BiS2 [Pa-3]
functional: r2SCAN+D4
enthalpy of formation: -0.09 eV atom⁻¹

α-quartz SiO2 [P3121]
functional: DFT (PBE)
enthalpy of formation: -2.71 eV atom⁻¹
expt.: formation enthalpy -910.94 kJ/mol, or -3.1471 eV/atom (alpha, 298 K)

tin(II) sulfide, freestanding sheet
functional: PET-OMat-S (machine-learned potential)
softest optical mode frequency at q = 0 (negative if unstable): 56.83 cm⁻¹

RuFe₃Si₄ [R3], under biaxial strain of +1% in the (0001) plane
functional: PET-OMat-S (machine-learned potential)
softest optical mode frequency at q = 0 (negative if unstable): 178.4 cm⁻¹

yttrium monoaluminate [R3̄c], under biaxial strain of +3% in the (0001) plane
functional: HSE06@PBE
calculated energy band gap: 6.43 eV

lead metastannate [Amm2]
functional: HSE06@PBE
calculated energy band gap: 2.08 eV
expt.: PbSnO3 (Fd-3m): band gap 2.8 eV (powder, UV-vis diffuse reflectance)

HfWVC3 [P-3m1], at 15 GPa
functional: DFT (PBE)
near-Fermi-level density of states (DOS, window half-width ≈ 0.4 eV): 0.411 states/eV per atom

Cs₂Ga₂Br₃Cl₃ [Fmm2]
functional: HSE06@PBE
calculated smallest direct gap: 2.355 eV

KLaZrO₄ [P4/nmm], fixed KLaTiO₄ cell
functional: AM05+U
calculated smallest direct gap: 3.418 eV

Ba2CoWO6 [Fm-3m], -1.5% biaxial strain in the (001) plane
functional: DFT (PBEsol)
crystallographic density D_x: 7.986 g/cm3
nearest-neighbor distance averaged over all atoms: 2.114 Å
shortest bond length from Ba to its first coordination sphere: 2.795 Å
d_max from Ba to its first coordination shell: 2.842 Å
lattice strain Δd/d_0 of the (001) planes: 1.902 %

AlSiGeNbO8 [I-4m2]
functional: r2SCAN meta-GGA
harmonic mean of the directional hole effective masses: 2.323 mₑ

K₄CuP₂ [R3̄m]
functional: PBEsol+D3
near-Fermi-level density of states (DOS, window half-width ≈ 0.2 eV): 0.554 states/eV per atom
electron spin polarization in an energy window around E_F: -46.96 %
largest local magnetic moment (spin contribution): 0.155 Bohr magnetons

ordered Sn₁.₅Ge₁.₅N₄ [R3̄m]
functional: GLLB-SC
remark: doubtful
harmonic mean of the directional hole effective masses: 1.218 mₑ

BaSrZr₂O₆ [P4/mmm], uniaxially strained by +1.6% along [001]
functional: DFT (PBEsol)
remark: doubtful
harmonic mean of the directional hole effective masses: 1.257 mₑ

ScInGa₂O₆ [R3], under biaxial strain of +0.8% in the (0001) plane
functional: DFT (PBE)
static ε_r: 18.4

KLaRu₂O₆ [P4/mmm]
functional: SevenNet-0 (machine-learned potential)
elastic stiffness coefficient c44: 51.49 GPa

Fe5Ni [Cmmm], at 7.5 GPa
functional: DFT (PBEsol)
lattice parameter a: 2.818 Å
lattice parameter b: 11.64 Å
c-axis length: 3.894 Å
crystallographic density D_x: 8.789 g/cm3
nearest-neighbor distance averaged over all atoms: 2.387 Å
average distance from the Fe site to its 14 nearest neighbors: 2.559 Å

nickel monosilicide [P2₁3], fixed RuSi cell
functional: DFT (PBE)
nearest-neighbor distance averaged over all atoms: 2.387 Å
average distance from the Ni site to its 13 nearest neighbors: 2.709 Å

Sc₂Ge₂Te₅ [P3̄m1], under biaxial strain of -1% in the (0001) plane
functional: rVV10
softest optical mode frequency at q = 0 (negative if unstable): 10.60 cm⁻¹

WMoS4, sheet, +1.5% biaxial strain in its plane
functional: GFN1-xTB (tight binding)
strain energy: 5.090 meV/atom
mean in-plane 2D stress (positive = tensile): 1.741 N/m

PbHgSeTe [R3m]
functional: SCAN
near-Fermi-level density of states (DOS, window half-width ≈ 0.2 eV): 0.245 states/eV per atom
average electron speed at the Fermi level: 6.031 10⁵ m/s

CuMgO₂ [P6̄m2]
functional: PBE+D3(BJ)
cell volume per atom: 10.9 Å³ per atom

pre-perovskite PbTiO3 [I4/m], -0.75% biaxial strain in the (110) plane
functional: r2SCAN meta-GGA
remark: doubtful: it includes the strain energy of another functional's geometry
strain energy: -1.122 meV/atom

Sr₃ZrHf₂O₉ [P4/mmm], under biaxial strain of -1.5% in the (110) plane
functional: r2SCAN meta-GGA
lattice parameter a: 4.112 Å
c-axis length: 12.18 Å
crystallographic density D_x: 6.899 g/cm3
nearest-neighbor distance averaged over all atoms: 2.206 Å
shortest bond length from Sr to its first coordination sphere: 2.870 Å
d_max from Sr to its first coordination shell: 2.944 Å

ordered W₀.₅Mo₀.₅Te₂, freestanding sheet, biaxial strain ε_∥ = +2%
functional: revPBE
calculated smallest direct gap: 1.019 eV

antifluorite disodium sulfide
functional: r2SCAN meta-GGA
enthalpy of formation: -1.29 eV atom⁻¹
expt.: formation enthalpy -372.4 kJ/mol, or -1.287 eV/atom (298 K)

In4Ga3P2As5 [R3m], -1.2% biaxial strain in the (0001) plane
functional: MACE-MPA-0 (machine-learned potential)
cell volume per atom: 26.0 Å³ per atom

AgCuAl₄ [P4/mmm]
functional: PET-OMAD-S (machine-learned potential)
remark: without LO-TO splitting
highest phonon wavenumber at q = 0 (without LO–TO splitting): 330 cm⁻¹

CuInAl₄S₈ [R3m], under biaxial strain of -0.5% in the (112̄0) plane
functional: SevenNet-0 (machine-learned potential)
cell volume per atom: 18.7 Å³ per atom

Ni₃AuIn₂ [P3̄m1]
functional: MACE-MPA-0 (machine-learned potential)
bulk elastic modulus: 135 GPa

CoPtCu [P3m1]
functional: PET-OMat-S (machine-learned potential)
cell volume per atom: 13.1 Å³ per atom

HfSi₄C₅ [Cm]
functional: PET-MAD-S 1.6 (machine-learned potential)
VRH shear modulus G: 118.1 GPa
Young's modulus (Voigt–Reuss–Hill average): 296.2 GPa
ν (Hill average): 0.254
polycrystalline longitudinal sound velocity: 8.341 km/s
polycrystalline transverse sound velocity: 4.789 km/s
Θ_D (elastic): 705.4 K